Calculated properties

Pd2SrAs2 (I4/mmm, No. 139)
functional: PBE
atomic volume: 20 A^3/atom

zinc blende SnC
functional: MS2
atomic volume: 16 A^3/atom

AlGaAs2 (Pmc21, No. 26)
functional: PET-MAD-S 1.6 (machine-learned potential)
atomic volume: 23 A^3/atom

MoW6 (Fmmm, No. 69), uniaxial [010] strain of +0.75%
functional: PBEsol
atomic volume: 16 A^3/atom

α-Si3N4 (P31c, No. 159)
functional: r2SCAN
atomic volume: 10 A^3/atom
measured: volume = 10.49 Å³/atom (diffraction)

Zr4CuLiSb6 (I-42m, No. 121), uniaxial [110] strain of -2%
functional: PBEsol
atomic volume: 22 A^3/atom

Ga3O4Cl (P4/mmm, No. 123)
functional: MACE-MPA-0 (machine-learned potential)
atomic volume: 12 A^3/atom

InY4N5 (R-3m, No. 166)
functional: r2SCAN
atomic volume: 14 A^3/atom

SnCdCu2O4 (P-3m1, No. 164), (11-20) plane strained biaxially by -0.8%
functional: LDA
atomic volume: 14 A^3/atom

InGa3Te4 (P3m1)
functional: PET-MAD-S 1.6+D3(BJ) (machine-learned potential)
atomic volume: 31 A^3/atom

RuZrCa2O6 (P4/mmm, No. 123)
functional: r2SCAN
atomic volume: 13 A^3/atom

AlLi2 (Cmcm, No. 63)
functional: PW91
atomic volume: 17 A^3/atom

PbSb2Te4 (I-4m2, No. 119)
functional: PBE
atomic volume: 35 A^3/atom

Zr2Pb3Se7 (I4/mmm, No. 139)
functional: PET-OMat-S (machine-learned potential)
atomic volume: 29 A^3/atom

LiNbO3-type SnMgO3, uniaxial [0001] strain of -1%
functional: PBEsol
atomic volume: 11 A^3/atom

cuprostibite (Cu2Sb)
functional: PET-OMat-S (machine-learned potential)
atomic volume: 16 A^3/atom
measured: volume = 16.28 Å³/atom (diffraction)

MnTe (Fm-3m)
functional: MACE-MPA-0 (machine-learned potential)
remark: not the ground state
atomic volume: 24 A^3/atom
measured: MnTe (P63/mmc): volume = 24.89 Å³/atom (diffraction)

Ga2AlN3 (Imm2, No. 44), (001) plane strained biaxially by +1.5%
functional: PBEsol
atomic volume: 11 A^3/atom

Mo2HfN3 (P-3m1, No. 164)
functional: PET-OMat-S (machine-learned potential)
atomic volume: 11 A^3/atom

ScNbP2Cl2 (P-6m2)
functional: PBE+D3(BJ)
atomic volume: 19 A^3/atom

Mo3WN4 (C2/m, No. 12), uniaxial [010] strain of -1.5%
functional: PET-OMat-S (machine-learned potential)
atomic volume: 10 A^3/atom

SrAsFeMnO6 (R3, No. 146)
functional: PBE
remark: not the ground state
atomic volume: 12 A^3/atom

SnSi5C6 (Cm), +2.4% biaxial strain in the (001) plane
functional: PBEsol
atomic volume: 12 A^3/atom

Mn3Ga (P21/m), +1% biaxial strain in the (010) plane
functional: SevenNet-l3i5 (machine-learned potential)
remark: doubtful
atomic volume: 12 A^3/atom